Simulation summary

| Formula | Space group | System | Method | Remark | Result | lab value |
|---|---|---|---|---|---|---|
| SrPbSe2 | P4/mmm | (110) surface, 15.4 Å film | HISS+SOC | - | conduction band minimum below the vacuum level 3.94 eV | - |
| Ga₄NAsPSb | C2, No. 5 | - | HSEsol | - | theoretical VBM–CBM gap 1.34 eV | - |
| Ir₃PtAl₄ | P4/mmm, No. 123 | (110) facet, 10.3 Å thin film | r²SCAN | - | vacuum work function 5.09 eV | - |
| SrGa₅ | P6/mmm, No. 191 | (112̄0) facet, 9.1 Å thin film | vdW-DF2 | doubtful: it includes the strain energy of another functional's geometry | γ_surf 0.39 J/m^2 | - |
| Nb2Ti3C5 | C2/m | (100) surface, 8.9 Å film | HSE | - | average DOS within approximately ±0.2 eV of the Fermi level 0.233 states/eV per atom | - |
| rock-salt zirconium nitride | - | - | LDA | - | average DOS within approximately ±0.4 eV of the Fermi level 0.316 states/eV per atom | - |
| Mg₄Pt₃ | R3̄m, No. 166 | (0001) facet, 14.1 Å thin film | r²SCAN | - | γ_surf 0.98 J/m^2 | - |
| SrRh₂Sn₂ | I4/mmm, No. 139 | (101) facet, 12.3 Å thin film | HSE | - | theoretical VBM–CBM gap 0.00 eV | - |
| Sr₂MgGa₃Sn₄ | P4̄m2, No. 115 | neutral Sr on the Sn site (site 2 of 3), calculated in a cell of 30 atoms | r2SCAN+SOC | - | average DOS within approximately ±0.4 eV of the Fermi level 0.332 states/eV per atom | - |
| La₂Sc | R32, No. 155 | (101̄0) facet, 7.1 Å thin film | HSE | doubtful: it includes the strain energy of another functional's geometry | γ_surf 0.82 J/m^2 | - |
| ZrAuAl₂ | P4/mmm, No. 123 | - | r²SCAN | - | length of lattice vector a 4.180 Å; lattice constant c 3.979 Å | - |
| InSb₃S₆ | Cmc2₁, No. 36 | freestanding sheet, number of layers: 2 | rVV10 | - | conduction band minimum below the vacuum level 4.72 eV | - |
| LaIrAl₃ | - | slab cut parallel to the (100) plane, approx. thickness 9 Å, Ge instead of the outermost Al | r²SCAN | doubtful | average DOS within approximately ±0.2 eV of the Fermi level 0.635 states/eV per atom | - |
| CsLiHgF₆ | P312, No. 149 | (112̄0) facet, 8.2 Å thin film | GGA-PBEsol | doubtful: the gap is so narrow that the bands may be crossed or inverted | theoretical VBM–CBM gap 0.13 eV | - |
| Zr₃Co₂Ga₄ | C2/m, No. 12 | (010) facet, 8.1 Å thin film | LDA | doubtful: it includes the strain energy of another functional's geometry | γ_surf 2.15 J/m^2 | - |
| BaHfAs₂ | P6₃/mmc, No. 194 | neutral vacancy on the Hf sublattice, calculated in a cell of 32 atoms | r²SCAN | - | average outward movement of the atoms coordinating the defect site 0.049 Å; largest host-atom relaxation distance 0.106 Å | - |
| Y2Sn3Sb | I41/amd | In substituting for Sn (12-fold site), 1 in 12 | r²SCAN | - | substitutional energy 0.34 eV | - |
| HfNi₂Si₂ | P4/nmm, No. 129 | (100) facet, 3.7 Å thin film | HSE | - | theoretical VBM–CBM gap 0.00 eV | - |
| CaCu₃S₃ | R3̄, No. 148 | neutral native S interstitial, calculated in a cell of 28 atoms | r2SCAN+rVV10 | - | average DOS within approximately ±0.4 eV of the Fermi level 0.542 states/eV per atom | - |
| TaNb₄Mn₅ | P4/mmm, No. 123 | (101) facet, 5.9 Å thin film | N12 | - | average DOS within approximately ±0.2 eV of the Fermi level 0.988 states/eV per atom | - |
| MgZn₃Si₂O₈ | Imm2, No. 44 | neutral vacancy on the Zn sublattice (4-fold site), calculated in a cell of 28 atoms | PBEsol+U | - | total spin magnetic moment of the cell 2 μB; largest local magnetic moment (spin contribution) 0.308 μB | - |
| perovskite CuSeO3 | Pnma | - | r²SCAN | - | length of lattice vector a 6.047 Å; cell parameter along the b axis 7.255 Å; lattice constant c 5.341 Å | a = 5.964, b = 7.32, c = 5.279 Å (295 K, powder XRD, on the paper's own axes) |
| Ti2RhS4 | C2/m | (001) surface, 10.4 Å film | LDA | doubtful: it includes the strain energy of another functional's geometry | γ_surf 1.76 J/m^2 | - |
| LaYRuCu | F4̄3m, No. 216 | (110) facet, 4.9 Å thin film | r2SCAN+SOC | - | average DOS within approximately ±0.2 eV of the Fermi level 0.673 states/eV per atom | - |